According to r2SCAN, Fe3Ga in Pm-3n has a near-Fermi-level density of states (DOS, window half-width ≈ 0.4 eV) of 0.573 states/eV per atom, a degree of spin polarisation around EF of -33.29 % and a largest on-site spin moment of 2.737 Bohr magnetons. In the lab, Fe3Ga (Fm-3m) shows an ordered moment of 1.7 μB (for Fe).
According to r2SCAN, a neutral Ni vacancy in ScNi4Ga in F-43m (24-atom cell) has a near-Fermi-level density of states (DOS, window half-width ≈ 0.4 eV) of 0.766 states/eV per atom.
According to PBEsol, a substitutional W impurity at the Hf site (W_Hf) (14-fold site) in rhombohedral Hf3Ru4Al in R-3m (1 in 12) has a near-Fermi-level density of states (DOS, window half-width ≈ 0.4 eV) of 0.300 states/eV per atom.
According to r2SCAN, a substitutional Zn impurity at the Co site (Zn_Co) in trigonal Zr6CoSi2 in P31m (1 in 6) has a near-Fermi-level density of states (DOS, window half-width ≈ 0.4 eV) of 0.972 states/eV per atom.
At the PBEsol level, tetragonal Sr2Au4InGa3 in P-4m2 shows a near-Fermi-level density of states (DOS, window half-width ≈ 0.4 eV) of 0.441 states/eV per atom.
According to HSE06, Ca2TaPt3Si4 in P-4m2 has a near-Fermi-level density of states (DOS, window half-width ≈ 0.4 eV) of 0.307 states/eV per atom.
According to r2SCAN, a substitutional Zn impurity at the Cu site (Zn_Cu) (next to 12 Co, 3 Cu and 1 Nb) in monoclinic TiNbCo8Cu2 in Cm (1 in 6) (remark: doubtful) has a near-Fermi-level density of states (DOS, window half-width ≈ 0.4 eV) of 0.959 states/eV per atom, a degree of spin polarisation around EF of -43.86 %, a total spin moment per cell of 34.82 Bohr magnetons and a largest on-site spin moment of 1.928 Bohr magnetons.
According to r2SCAN, a substitutional Au impurity at the Zn site (Au_Zn) in hexagonal Sc3ZnAl3Si2 in P-62m (16.7% Au) has a near-Fermi-level density of states (DOS, window half-width ≈ 0.4 eV) of 0.454 states/eV per atom.